HfO8V2W (P2) by DFT-PBE => volume per atom 12.5 Å3/atom
HfN4Nb2V (P2/m), -1.6% equibiaxial strain in (100) by PET-OMAD-S (machine-learned potential) => volume per atom 10.1 Å3/atom
MgPbSSe (Pmm2) by DFT-PBEsol => volume per atom 24.9 Å3/atom
monoclinic caustic soda (P2_1/m), +0.75% equibiaxial strain in (010) by CHGNet 0.3.0 (machine-learned potential) (remark: doubtful) => volume per atom 11.4 Å3/atom; vs experiment: unstrained NaOH (P21/m): volume 10.98 Å³/atom (diffraction)
A15 trivanadium silicide (Pm-3n), -3% equibiaxial strain in (111) by AM05 => volume per atom 12.2 Å3/atom; vs experiment: unstrained V3Si (Pm-3n): volume 13.24 Å³/atom (diffraction)
F2NbS (P4/mmm), -4.5% equibiaxial strain in (001) by MS2 => volume per atom 17.8 Å3/atom
ordered Hf0.5Ti0.5O2 (P4/nbm), relaxed from P4/nbm by DFT-PBEsol => volume per atom 10.3 Å3/atom
Cd3CoS4 (Amm2) by DFT-PBE => volume per atom 24.0 Å3/atom
S4VW (P-6m2), uniaxially strained by +0.5% along [1-100] by PBE+D3(BJ) => volume per atom 17.0 Å3/atom
CRuZr (P-62m), +1.2% equibiaxial strain in (11-20) by PET-OMat-S (machine-learned potential) => volume per atom 13.0 Å3/atom
Hg5MgSe3Te3 (P3m1) by PET-OMat-S (machine-learned potential) => volume per atom 33.2 Å3/atom
Cd2HgS2Se (P3m1) by Stillinger-Weber (force field) => volume per atom 25.9 Å3/atom
C5MoNb2Zr2 (R-3m), -1.5% equibiaxial strain in (11-20) by MACE-MPA-0 (machine-learned potential) => volume per atom 11.7 Å3/atom
PtCu6 (R-3m), at 5 GPa by DFT-r2SCAN => volume per atom 12.0 Å3/atom
L12 Ag3Au by optB88-vdW => volume per atom 17.9 Å3/atom
Y3AlO6 (R3) by MACE-MPA-0 (machine-learned potential) => volume per atom 13.0 Å3/atom